Eu2PdTl (P4/mmm) by the Hubbard-I limit (on PBEsol, with multiplets scaled to measurement) → f-ion valence in the Hubbard-I approximation 2
Ru2USi2 (I4/mmm) by the Hubbard-I limit (on PBEsol, with multiplets scaled as the lanthanides' are) → f-ion valence in the Hubbard-I approximation 4, Hubbard-I excitation energy for fⁿ → fⁿ⁺¹ + valence-band hole 0.6 eV